PBE predicts that Cd2 Li1 P2 in I4/mmm has a V/N of 21.7 A^3/atom.

PBE predicts that zincblende ZnO has a calculated band gap Eg of 0.66 eV. Experimentally, it has a band gap of 3.27 eV (zinc blende).

mBJ gives NaCl-type BaSe a calculated band gap Eg of 2.87 eV. Measurements on it find a band gap of 3.42 eV (NaCl type, single crystal, 2 K, indirect, X conduction band to Γ valence band).

PBEsol gives ordered Cd0.5Zn0.5Se in P-4m2 a calculated band gap Eg of 0.72 eV. In experiments on Cd0.5Zn0.5Se (alloy, F-43m), the band gap is 2.1 eV (experimental value quoted from Adachi's 2009 compilation).

PBE predicts that C2 Hf1 Si1 in P3m1 has a harmonic mean of the directional hole effective masses of 1.017 m_0, a polycrystalline shear modulus in the Voigt-Reuss-Hill approximation of 64.74 GPa, a polycrystalline Young's modulus (Hill) of 171.5 GPa, a second-order elastic constant C11 of 280.5 GPa and a second-order elastic constant C12 of 92.92 GPa.

r2SCAN gives Hg1 Te3 Zn2 in I-4m2 (remark: doubtful: it includes the strain energy of another functional's geometry) an E_form of -0.43 eV per atom.

PBE predicts that Au1 Ge1 La1 in P63mc (-1.5% biaxial strain in the (0001) plane) has a V/N of 24.0 A^3/atom. Experiment gives unstrained Au1 Ge1 La1 (P63mc) a volume of 23.45 Å³/atom (diffraction).

r2SCAN gives hcp Mg an electronic density of states near the Fermi level (within about 0.2 eV) of 0.386 states/eV per atom.

PBEsol gives hcp Hf (+4.5% shear strain between [0001] and [11-20]) (remark: without LO-TO splitting) a highest-frequency Γ mode without LO–TO splitting of 109 cm^-1.

r2SCAN predicts that C2 Hf1 Nb1 in P4/mmm (1 + 1 superlattice) has a ρ(300 K) of 23.1 micro-ohm cm.

r2SCAN gives alpha-Ta2C in P-3m1 an E_form of -0.73 eV per atom. Experimentally, it has a formation enthalpy of -51 kcal/mol, or -0.737 eV/atom (298 K).

PBEsol predicts that B1 Ga1 In1 N3 in Imm2 (remark: without LO-TO splitting) has a highest-frequency Γ mode without LO–TO splitting of 890 cm^-1.